DFT results

Formula  Symmetry  Case  Functional  Remark  Result  measured
CaTiGe2O7  C2  -  DFT (PBEsol)  -  electron band mass 2.36 m_0  -
TaNb2MoC4  Cm  sheared by +5.4% between the [100] and [010] axes  r2SCAN meta-GGA  -  mean nearest-neighbour (NN) spacing 2.160 Å; minimum distance from Nb to its nearest neighbors 2.160 Å; maximum distance from Nb to its first-shell neighbors 2.362 Å  -
NiWAs2  P63/mmc  -  HSE06 hybrid DFT  -  formation energy from the elements -0.2 eV/atom  -
C6H12Te2  P-1  -  r²SCAN+D3(BJ)  -  cell volume per atom 11 Å3/atom  -
Fe2NiRhGe8  Immm  -  r2SCAN meta-GGA  -  density of states N(E) averaged over approximately E_F ± 0.4 eV 0.270 states/eV per atom; spin polarisation of the electronic states near the Fermi level 26.94 %; maximum atom-resolved spin moment 1.136 μB  -
In5Ga3Se7S  P3m1  -  HSE06+D3  -  length of lattice vector a 3.898 Å; cell length c 33.73 Å; crystal density 5.118 g/cm³; mean nearest-neighbour (NN) spacing 2.557 Å; minimum distance from In to its nearest neighbors 2.608 Å; maximum distance from In to its first-shell neighbors 2.781 Å  -
Na3SeO4F  I4/mcm  -  DFT-LDA  -  calculated min. direct gap 3.617 eV  -
HgCu5  P-62m  -  MS2  doubtful: it includes the strain energy of another functional's geometry  formation energy from the elements 0.1 eV/atom  -
Rh4NiAgAl6  C2/m  -  DFT (PBEsol)  -  compression modulus 184 GPa  -
ScBN2  C2/m  -2% strain applied along the [100] axis  r2SCAN meta-GGA  -  maximum distance from N to its first-shell neighbors 1.565 Å; average transverse strain 0.872 %  -
BeAg2SiS4  P1  -  r2SCAN meta-GGA  doubtful  directionally averaged hole effective mass (harmonic mean) 1.454 m_0  -
Mg5Zn  Amm2  -  BLYP  -  formation energy from the elements 0.0 eV/atom  -
In6S7  P21/m  -0.75% biaxial strain in the (001) plane  DFT (PBEsol)  -  cell volume per atom 22 Å3/atom  unstrained In6S7 (P21/m): volume 22.86 Å³/atom (diffraction)
ZrPd2Co  P4/mmm  -  MS2  -  magnetic moment 0.2 μB/atom  -
Nb3GaC2  P6_3/mmc  -  r²SCAN-L  doubtful: it includes the strain energy of another functional's geometry  formation energy from the elements -0.6 eV/atom  -
Ag6SbNbS8  P-4m2  -  MACE-MPA-0 (machine-learned potential)  -  formation energy from the elements -0.2 eV/atom  -
In4P2BiSb  Pmm2  uniaxially strained by -1.5% along [100], zero transverse strain  DFT (PBEsol)  doubtful: the k-mesh, or the interpolation on it, may be too coarse  strain energy E_s 2.338 meV/atom; longitudinal stress in uniaxial tension (+) or compression (−) -1.279 GPa  -
C6H16ClN  P31c  at a pressure of 1 GPa  r²SCAN+D3(BJ)  without LO-TO splitting  ω_max(Γ) 3145 cm-1  -
W2Co3PtNi2  Pmm2  +1.5% uniaxial strain along [001], other dimensions held  HSE06 hybrid DFT  -  density of states N(E) averaged over approximately E_F ± 0.2 eV 0.448 states/eV per atom; strain energy E_s 3.289 meV/atom; longitudinal stress in uniaxial tension (+) or compression (−) 5.569 GPa  -
Ca3Ti2O7  Imm2  -  r²SCAN-L  -  electron band mass 1.22 m_0  -
ScTaS4  P2/m  +2.4% isotropic strain within the (100) plane  HSE06+D3  -  calculated min. direct gap 1.038 eV; strain energy E_s 11.76 meV/atom; avg. in-plane stress (+ = tension) 3.612 GPa  -
Fe7Mn3  P3m1  sheared by +6.75% between the [0001] and [11-20] axes  r2SCAN meta-GGA  -  density of states N(E) averaged over approximately E_F ± 0.2 eV 1.223 states/eV per atom; strain energy E_s 23.38 meV/atom; shear stress σ_s 10.53 GPa  -
RuBi4Br2  I4/m  +1% biaxial strain in the (110) plane  HSE06+D3(BJ)  doubtful: the cells may differ in a second way, such as a distortion that only some of them made, so their differences needn't come from the stated change  calculated min. direct gap 1.177 eV  -
Nb8Co4SnSb3  Cm  -3.6% biaxial strain in the (100) plane  HSE06 hybrid DFT  -  density of states N(E) averaged over approximately E_F ± 0.4 eV 0.511 states/eV per atom; strain energy E_s 47.13 meV/atom; avg. in-plane stress (+ = tension) -6.927 GPa  -
La4Ti3O12  R-3  at a pressure of 3 GPa  r2SCAN meta-GGA  -  cell volume per atom 12 Å3/atom  La4Ti3O12 (R-3) at ambient pressure: volume 12.33 Å³/atom (diffraction)
BaBiSeS  R3m  -  r2SCAN meta-GGA  -  crystal density 6.247 g/cm³; mean nearest-neighbour (NN) spacing 3.068 Å; length of lattice vector a 4.730 Å; avg. NN distance at the Ba site (6 neighbors) 3.267 Å  -
Cs4KCuO2Te  P4/mmm  keeping the Cs4KCuO2Se lattice  SevenNet-l3i5 (machine-learned potential)  -  elastic constant C44 4.38 GPa; Poisson's ratio (Voigt–Reuss–Hill average) 0.341; longitudinal wave velocity of the polycrystalline aggregate 2.670 km/s; S-wave velocity of the polycrystalline material 1.312 km/s; Debye temperature from elastic constants 133.3 K  -
plutonium(III) oxysulfide (Pu2O2S)  P-3m1  +2.4% strain applied along the [0001] axis  MACE-MPA-0 (machine-learned potential)  without LO-TO splitting  ω_max(Γ) 344 cm-1  -
Ni9In2GaN3  P-3m1  -  r2SCAN meta-GGA  -  density of states N(E) averaged over approximately E_F ± 0.4 eV 0.410 states/eV per atom  -
KCuC2  P4/mmm  -  DFT-LDA  -  directionally averaged hole effective mass (harmonic mean) 1.109 m_0  -
Cu2ZnGeS4  Ama2  -3% biaxial strain in the (001) plane, other dimensions held  SCAN  -  calculated min. direct gap 0.874 eV  unstrained Cu2ZnGeS4 (Pmn21): smallest direct gap 2.38 eV (300 K, electrolyte electroreflectance)
cubic SrVO3  Pm-3m  -  DFT (PBEsol)  doubtful: the k-mesh, or the interpolation on it, may be too coarse  magnetic moment 0.1 μB/atom  -